{"formula": "Ca2HfO4", "sg": "Pbam, No. 55", "case": "(100) face, 11.4-Å-thick slab", "xc": "LDA", "VBM depth below vacuum [eV]": 6.0}
{"formula": "CdBi2", "sg": "I4_122, No. 98", "case": "substitutional silver on the cadmium site, substitution level 1/8", "xc": "PBEsol", "N(E) within ~0.4 eV of E_F [states/eV per atom]": 0.374}
{"formula": "LaRhPdP2", "sg": "P4/nmm, No. 129", "case": "(100) face, 4.2-Å-thick slab", "xc": "r2SCAN", "surface energy [J m⁻²]": 1.2}
{"formula": "Mg4Pd3", "sg": "R-3, No. 148", "case": "neutral vacancy on the magnesium sublattice (next to 7 Mg and 7 Pd), 28-atom simulation cell", "xc": "r2SCAN", "largest host-atom relaxation distance [Å]": 2.646}
{"formula": "alpha-GeTe", "sg": "R3m, No. 160", "case": "substitutional magnesium on the germanium site, substitution level 1/16", "xc": "DD-r2SCANH", "calculated widest band gap in the vicinity of the Fermi level [eV]": 0.793, "calculated energy of the lowest unoccupied state relative to the highest occupied state [eV]": 0.793, "experiment": "undoped GeTe (distorted rock salt, R3m): band gap 0.6 eV"}
{"formula": "LaPtGa3", "sg": "I4mm, No. 107", "case": "(100) face, 8.7-Å-thick slab", "xc": "PBEsol", "surface energy [J m⁻²]": 1.2}
{"formula": "TaNbN2", "sg": "P-3m1, No. 164", "case": "neutral vacancy on the nitrogen sublattice, 36-atom cell, μ_i = μ_i(pure element)", "xc": "r2SCAN", "E_f [eV]": 3.9}
{"formula": "PtSSe", "case": "sheet", "xc": "r2SCAN", "conduction band minimum below the vacuum level [eV]": 4.5}
{"formula": "RhPd2Cu5", "sg": "Fmmm", "xc": "PBEsol+DMFT", "largest persistent d-electron local moment in the paramagnet [μ_B]": 0.214, "max. instantaneous d moment [μ_B]": 1.129}
{"formula": "Be2BO3F", "sg": "R-3c", "case": "Si substituting for B, 1 in 6", "xc": "HSE06", "lattice parameter a [Å]": 4.462, "lattice parameter c [Å]": 24.97, "average distance from the dopant site to its 3 nearest neighbors [Å]": 1.623, "ΔV/V (per-atom volumes) [%]": 1.214}
{"formula": "Zr2Co3Ni3", "sg": "Pmmm, No. 47", "xc": "BEEF-vdW", "N(E) within ~0.4 eV of E_F [states/eV per atom]": 0.815, "spin polarisation near the Fermi level [%]": -52.07, "largest atomic spin magnetic moment [μ_B]": 0.891}
{"formula": "In3GaAlSb5", "sg": "Imm2", "case": "neutral In vacancy (site 2 of 3), 30-atom cell, from the pure elements", "xc": "SevenNet-0+D3(BJ) (machine-learned potential)", "E_f [eV]": 1.1}
{"formula": "Sc8BiSb3S4", "sg": "Fmm2, No. 42", "xc": "r2SCAN", "average distance d_avg from Bi to the 6 nearest atoms [Å]": 2.940}
{"formula": "TaW4Ge2Si8", "sg": "I4/mmm, No. 139", "case": "substitutional gallium on the germanium site, Ga doping level: 25%", "xc": "SG4", "N(E) within ~0.4 eV of E_F [states/eV per atom]": 0.197}
{"formula": "Zr3TiN4", "sg": "I4/mmm, No. 139", "case": "(100) face, 9.0-Å-thick slab", "xc": "MACE-MPA-0 (machine-learned potential)", "surface energy [J m⁻²]": 1.3}
{"formula": "HfNi2Si2", "sg": "I4/mmm", "case": "Li substituting for Si, 10% Li", "xc": "r2SCAN+rVV10", "N(E) within ~0.4 eV of E_F [states/eV per atom]": 0.570}
{"formula": "MgNi2SbO6", "sg": "R3", "case": "Cd substituting for Ni (site 2 of 2), 1 in 8", "xc": "r2SCAN", "lattice parameter a [Å]": 5.104, "lattice parameter c [Å]": 13.94, "average distance from the dopant site to its 6 nearest neighbors [Å]": 2.266, "ΔV/V (per-atom volumes) [%]": 2.733}
{"formula": "RbVBr3", "sg": "P6_3/mmc, No. 194", "xc": "PBEsol", "formation energy from the elements [eV/atom]": -1.3}
{"formula": "Sn2SeSC2N2F2", "sg": "Pmn2_1, No. 31", "xc": "HSE06", "calculated band gap [eV]": 3.3}
{"formula": "layered perovskite Sr2RuO4", "sg": "I4/mmm", "case": "(001) surface, 6.3 Å film", "xc": "PBEsol", "workfunction [eV]": 2.5}
{"formula": "Sc6BSe5", "sg": "C2/m, No. 12", "case": "substitutional bromine on the selenium site (site 3 of 3), substitution level 1/15", "xc": "r2SCAN", "N(E) within ~0.4 eV of E_F [states/eV per atom]": 0.451}
{"formula": "VRuIrGa", "sg": "F-43m, No. 216", "case": "(110) face, 6.4-Å-thick slab", "xc": "BEEF-vdW", "N(E) within ~0.2 eV of E_F [states/eV per atom]": 0.628, "largest atomic spin magnetic moment [μ_B]": 0.000}
{"formula": "Hg3Zn3S2Se4", "sg": "P3m1, No. 156", "case": "substitutional aluminum on the zinc site (site 2 of 3), substitution level 1/12", "xc": "r2SCAN", "lattice parameter a [Å]": 4.112, "lattice parameter c [Å]": 20.61, "average distance from the dopant site to its 4 nearest neighbors [Å]": 2.448, "ΔV/V (per-atom volumes) [%]": 0.998}
{"formula": "In5GaSb6", "sg": "C2, No. 5", "xc": "HISS+SOC", "calculated smallest direct gap [eV]": 0.311, "reciprocal of the direction-averaged inverse hole effective mass [m0]": 0.042}